Within DFT (PBEsol), wurtzite CdS [P6_3mc, no. 186] (-1.6% strain applied along the [11-20] axis) is found to have a volume of 24.7 Å³/atom. As measured, unstrained CdS (P63mc) has a volume of 25.12 Å³/atom (diffraction).
Within DFT (LDA), ZnCdSSe [P3m1, no. 156] (-0.5% equibiaxial strain in (0001)) is found to have an energy relative to the unstrained cell of 0.510 meV/atom and a mean in-plane stress, positive in tension of -0.606 GPa.
TiSnBa2O6 [P4/mmm, no. 123] (-3% (001) biaxial strain, out-of-plane dimension fixed) was studied in DFT (PBE), where its mean distance to the nearest neighbour equals 2.154 Å, its shortest distance from Ba to its first shell of neighbours equals 2.819 Å and its longest distance from Ba to its first shell of neighbours equals 2.905 Å.
Within vdW-DF-cx, VHfO4 [P-4m2, no. 115] is found to have a net moment of 0.17 μB/atom.
Within DFT (PBE), ordered In0.5Al0.5Sb [R3m, no. 160] (pressurized to 2 GPa) (remark: without LO-TO splitting) is found to have a top optical phonon of 312 cm-1.
Within SevenNet-l3i5 (machine-learned potential), Al3Ag [C2/m, no. 12] (-0.8% equibiaxial strain in (001)) is found to have a volume of 16.8 Å³/atom.
Within DFT (PBE), ordered Hg0.5Mg0.5S [P3m1, no. 156] (+2% strain applied along the [0001] axis) (remark: doubtful) is found to have a mean electronic relative permittivity of 6.602 and a long-wavelength refractive index (mean over directions) of 2.569.
Ba2OFCl [Cmme, no. 67] was studied in DFT (PBE), where its mean electron mass equals 0.50 m_e.
Within WC, WHfO5 [Pmc2_1, no. 26] (using the TiWO5 cell parameters) is found to have a hole mass (harmonic mean over directions) of 4.017 m_e.
Within DFT (LDA), Fe2BiScO6 [R3, no. 146] is found to have a net moment of 0.59 μB/atom.
ZrGe3O8 [P-4m2] was studied in DFT (PBE) (remark: doubtful), where its hole mass (harmonic mean over directions) equals 3.034 m_e.
ZnSn2CuO4 [P4mm, no. 99] (pressurized to 0.5 GPa) was studied in MS2, where its density of states within about 0.2 eV of the Fermi level equals 0.206 states/eV per atom.
Within MACE-MPA-0 (machine-learned potential), NiFe5 [P-6m2, no. 187] (remark: not the ground state) is found to have an energy of formation of 0.11 eV/atom.
Sn3Hf3N8 [R-3m, no. 166] was studied in PET-OMat-S (machine-learned potential), where its elastic constant C44 equals 70.22 GPa, its Poisson's ratio (Hill average) equals 0.306, its longitudinal speed of sound in a polycrystal equals 5.719 km/s, its transverse speed of sound in a polycrystal equals 3.022 km/s and its elastic Debye temperature equals 421.8 K.
GaIn2ScO6 [R3, no. 146] was studied in DFT (PBEsol), where its mean electron mass equals 0.28 m_e.
SnTiPb2O6 [P4mm, no. 99] (+2% equibiaxial strain in (001)) was studied in DFT (PBEsol), where its calculated smallest direct gap equals 1.837 eV.